Simulation summary

LiPt₂Ge (space group Fm3̄m); r2SCAN; cell volume per atom 13.8 Å3/atom
PbGeO₂ (space group Cm), at a pressure of 4 GPa; PBE0@PBE; theoretical energy gap 2.62 eV
macedonite (lead titanate), at a pressure of 4 GPa; AM05; cell volume per atom 12.0 Å3/atom [observed: PbTiO3 (P4mm) at ambient pressure: volume = 12.66 Å³/atom (90 K, diffraction)]
BaInP (space group I4₁md), at a pressure of 3 GPa; optB86b-vdW; cell volume per atom 28.0 Å3/atom
NdFeAuSi₃ (space group P6̄m2); PBE; DOS within ~0.2 eV of EF 1.347 states/eV per atom; spin polarisation of the electronic states near the Fermi level 66.79 %; highest spin moment of any atom 3.065 μB
CsW₂C₆ (space group Fd3̄m); PET-MAD-S 1.6 (machine-learned potential); min. optical phonon freq. at Γ (imag. as negative) -321.8 cm⁻¹
MgSO (space group R3m), (0001) in-plane biaxial strain of +1.6%, no out-of-plane cell relaxation; PBEsol; E_strained − E_unstrained 3.472 meV/atom; average in-plane stress (σxx + σyy)/2 (tensile > 0) 2.510 GPa
CdMg₅Te₆ (space group C2); LDA; Voigt–Reuss–Hill shear modulus 26.74 GPa; E_Hill 68.39 GPa; Voigt-Reuss-Hill Poisson ratio ν_VRH 0.279; longitudinal wave velocity of the polycrystalline aggregate 4.026 km s⁻¹; polycrystalline shear wave velocity 2.229 km s⁻¹